| formula | symmetry | case | observed | theory | result |
|---|---|---|---|---|---|
| ilmenite-type TiSnO₃ | R3̄, no. 148 | - | - | r²SCAN | magnetic moment per atom 0.0 μB per atom |
| Ca₂HgSn intermetallic | Fm3̄m, no. 225 | - | - | r²SCAN | bulk modulus K 40 GPa |
| calcium titanium oxide Ca₂Ti₃O₈ | C2/m, no. 12 | - | - | PBE0 | calculated Eg 5.2 eV |
| K5CaCu5O6 | C2/m | - | - | r2SCAN+U | calculated minimum direct energy gap 2.12 eV |
| Si₃O₆I | C2/m, no. 12 | - | - | r²SCAN | E_form -2.7 eV/atom |
| Mg₆Sn₂NH | Fm3̄m, no. 225 | - | - | r²SCAN | magnetic moment per atom 0.0 μB per atom |
| ScHf3Zr2CuTe2 | Pnma | - | - | r2SCAN+rVV10 | E_form -0.5 eV/atom |
| calcium aluminum antimonide Ca₃AlSb₃ | Pnma, no. 62 | - | - | r2SCAN's bands fitted to HSE06's (with spin-orbit coupling) | Eg used (HSE06+SOC) 0.56 eV |
| NdCrGeO₅ | Pbam, no. 55 | - | - | r²SCAN | shear modulus of elasticity 87 GPa; elastic modulus (E) 225 GPa |
| barium cobalt fluoride Ba₃Co₂F₁₂ | Pn3̄m, no. 224 | element: F | - | an NMR calculation (GIPAW in r2SCAN-L) | ¹⁹F shielding tensor span 488 ppm |
| Li4Tl(CN2)2(NH2) | Cmm2 | - | - | HSE06 with spin-orbit coupling | CBM k-linear spin-splitting strength (HSE06+SOC) 0.14 eV Å; HSE06-calculated overall uniaxial share of spin polarisation at the conduction band edge 65 %; HSE06+SOC band gap indirectness (E_dir − Eg) 0.03 eV; overall uniaxial spin fraction at the valence band maximum in HSE06 77 %; ΔE_valley (VBM, HSE06) 0.000 meV; Rashba contribution to the spin texture at the conduction band edge (HSE06) 98 % |
| Ba₁₁InSb₂As₇ | Iba2, no. 45 | - | - | HSE06 | calculated Eg 1.5 eV |
| Ta₂Tl₂CS₂ | R3̄m, no. 166 | - | - | vdW-DF3-opt2 | ρ_calc 10.19 g/cm3; energy above the lowest-energy combination of other phases 16 meV atom⁻¹; DOS at the Fermi level 0.38 per eV per atom |
| Ho₃Tm intermetallic | P6̄m2, no. 187 | - | - | r²SCAN | mean atomic volume 31 A^3/atom |
| NaNO | P2₁/c, no. 14 | - | - | r2SCAN+rVV10 | shear modulus of elasticity 24 GPa; elastic modulus (E) 61 GPa |
| AgInS2 | P-4m2 | temperature: 600, bands: hse06, carriers: holes, doping: 19 | - | strained cells' levels (r2SCAN, without spin-orbit coupling) | deformation potential E_def of the valence band 2.8 eV |
| Rb₂ZnAlAs₂Br | I4̄m2, no. 119 | - | - | r²SCAN | magnetic moment per atom 0.0 μB per atom |
| MgSiAs₂ (magnesium silicon arsenide) | Pna2₁, no. 33 | - | - | r2SCAN, at 300 K with vibrations | r2SCAN volume at room temperature including vibrational effects 23.67 A^3/atom |
| copper nickel titanium oxide Cu₂NiTiO₄ | P2/m, no. 10 | gap: HSE06, wavelength: 589, thickness: 500 | - | r2SCAN+U with independent particles and HSE06's gap, at long wavelengths | long-wavelength refractive index (IPA) 2.52; long-wavelength birefringence in the independent-particle approximation 0.165 |
| YPd₂B₂C (yttrium palladium borocarbide) | I4/mmm, no. 139 | - | - | r²SCAN | shear modulus of elasticity 66 GPa; elastic modulus (E) 176 GPa |
| strontium lanthanum ruthenium oxide SrLaRu₂O₆ | Pmn2₁, no. 31 | double counting: following, bands: r2scan, kelvin: 600 | - | r2SCAN+DMFT at 600 K, paramagnetic, with an assumed rate for phonons | ρ_DMFT(600 K) 217 μΩ-cm |
| Bi₃S₄Cl | P2₁/m, no. 11 | - | - | r²SCAN | ρ_calc 6.07 g/cm3; energy above the lowest-energy combination of other phases 5 meV atom⁻¹; cohesive energy Ec 3.03 eV/atom |
| calcium thorium tantalum oxide CaThTa₂O₈ | C2, no. 5 | - | - | r2SCAN, quasi-harmonic to first order | αV/3 at room temperature (r2SCAN) 9.2 ppm/°C; Grüneisen γ (300 K, r²SCAN) 1.54; αV BT (300 K, r²SCAN) 3.76 MPa/K; linear thermal expansion coefficient along the a axis at room temperature (r2SCAN) 2.7 ppm/°C; linear thermal expansion coefficient along the b axis at room temperature (r2SCAN) 12.5 ppm/°C; thermal expansion coefficient along the c axis at room temperature calculated with r2SCAN 10.4 ppm/°C |
| Heusler Co2FeSn | Fm-3m | - | Co2FeSn (Fm-3m): saturation moment per atom 1.295 μB (film, 5 K, magnetometry) | OFR2 | largest atomic magnetic moment 3.05 μB; saturation magnetisation μ_0M_s 1.32 T; unsigned degree of spin polarisation at EF 34 %; FM stabilisation energy against the most favourable competing order 107 meV per magnetic atom |